formula & symmetry & system & measured & functional & remark & calculated band-gap energy [eV] \\
\hline
AlGa$_{2}$N$_{3}$ & I$\bar{4}$m2, tetragonal & - & AlGa2N3 (alloy, P63mc): band gap 4.09 eV (film, photoluminescence peak) & GLLB-SC & - & 3.7 \\
Ga$_{2}$NAs & P3m1, trigonal & constrained to the Ga$_{2}$NP lattice & - & WC & - & 0.0 \\
gallium nitride & P6$_{3}$/mmc, hexagonal & - & GaN (2H, P63mc): band gap 3.44 eV (direct) & LDA & - & 1.2 \\
GaAl$_{3}$N$_{4}$ & P3m1, trigonal & shear strain of +3% between the [1$\bar{1}$00] and [0001] directions & Al0.75Ga0.25N (alloy, wurtzite, P63mc): band gap 5.25 eV (film, 300 K, deep-UV photoluminescence) & LDA & - & 3.1 \\
AlIn$_{3}$O$_{6}$ & R3, rhombohedral & - & - & r2SCAN & - & 2.4 \\
Al$_{2}$LuLaO$_{6}$ & R32, rhombohedral & (0001) biaxial strain, ε$_{∥}$ = +3%, ε$_{⊥}$ = 0 & - & PBE0@PBE & - & 7.1 \\
SbScSe$_{2}$Te & R3m, rhombohedral & constrained to the SbGaSe$_{2}$Te lattice & - & r²SCAN0 & - & 1.0 \\
Pt$_{2}$W$_{3}$Si$_{4}$ & C2/m, monoclinic & - & - & WC & - & 0.0 \\
Ti$_{3}$CN$_{2}$ & P$\bar{3}$m1, trigonal & (0001) biaxial strain, ε$_{∥}$ = +1.5%, ε$_{⊥}$ = 0 & - & PBE & - & 0.0 \\
Bi$_{2}$Mg$_{2}$Eu & P$\bar{3}$m1, trigonal & under biaxial strain of +1.6% in the (0001) plane & unstrained Bi2Mg2Eu (P-3m1): band gap 0.3 eV (powder, thermal gap from Arrhenius fit of intrinsic resistivity) & PBEsol & - & 0.0 \\
HfTiN2 & P-6m2 & -1% uniaxial strain along [1-100] & - & PBE & - & 0.0 \\
Al$_{2}$Sc$_{2}$YN$_{5}$ & R3m, rhombohedral & - & - & RPBE & - & 0.4 \\
Sc$_{2}$YLaO$_{6}$ & P4/mmm, tetragonal & - & - & WC & - & 2.5 \\
ReSeTe & P$\bar{6}$m2, hexagonal & - & - & optB88-vdW & - & 0.0 \\
GaIn$_{3}$PSb$_{3}$ & Pmm2, orthorhombic & +1.2% [001] uniaxial strain & - & PBE & - & 0.0 \\
YLaSe$_{3}$ & P3m1, trigonal & constrained to the LaYS$_{3}$ lattice & - & SCAN & - & 1.7 \\
Mg$_{3}$Cd$_{3}$S$_{5}$Te & P3m1, trigonal & shear strain of +4.5% between the [0001] and [1$\bar{1}$00] directions & - & PBE0@PBE & - & 1.7 \\
GaAlAs2 & Cm & +0.8% biaxial strain in the (100) plane & - & PBEsol & - & 0.9 \\
Ti$_{2}$LaSbO$_{6}$ & Cm, monoclinic & - & - & PBEsol & - & 0.0 \\
InSb$_{3}$Te$_{6}$ & R3m, rhombohedral & - & - & PBEsol0 & doubtful: the step to a band edge, which was taken from another method's bands, may not hold here & 0.5 \\
MoTa$_{4}$C$_{5}$ & R$\bar{3}$m, rhombohedral & under biaxial strain of -0.75% in the (10$\bar{1}$0) plane & - & BLYP & - & 0.0 \\
SnHfS$_{2}$Se$_{2}$ & - & two-dimensional (2D) nanosheet & - & MS2 & doubtful: the gap is so narrow that the bands may be crossed or inverted & 0.1 \\
fcc copper & - & +3% [111] uniaxial strain & unstrained Cu (Fm-3m): band gap 0 eV (a metal, no gap) & PBE+rVV10L & - & 0.0 \\
SnGe3Si2N8 & Pm & +2.4% uniaxial strain along [100], other dimensions held & - & HSE06@PBE & - & 3.3 \\
SnZnCu$_{2}$S$_{3}$Se & P1, triclinic & +3.6% [010] uniaxial strain & - & WC & doubtful: the gap is so narrow that the bands may be crossed or inverted & 0.0 \\
C$_{2}$GeSi & C2/m, monoclinic & - & - & GFN1-xTB (tight binding) & - & 0.0 \\
WIrO$_{5}$ & Amm2, orthorhombic & -1% [010] uniaxial strain & - & PBEsol & - & 0.0 \\
cubic diamond (carbon) & - & under biaxial strain of -2% in the (001) plane & unstrained C (diamond, Fd-3m): band gap 5.47 eV (300 K) & HSE06@PBE & - & 5.0 \\
AlCuNi & I4mm, tetragonal & (100) biaxial strain, ε$_{∥}$ = +2%, ε$_{⊥}$ = 0 & - & PBE & - & 0.0 \\
GaInCu$_{2}$O$_{4}$ & P$\bar{6}$m2, hexagonal & uniaxially strained by +1.5% along [0001], zero transverse strain & - & PBE0 & - & 2.3 \\
Mg$_{2}$GeSiN$_{4}$ & Pc, monoclinic & shear strain of +1.5% between the [100] and [010] directions & - & HSEsol & - & 4.9 \\
2H-WSe2 & P63/mmc & - & band gap 1.2 eV (layer-type) & GFN1-xTB (tight binding) & - & 1.4 \\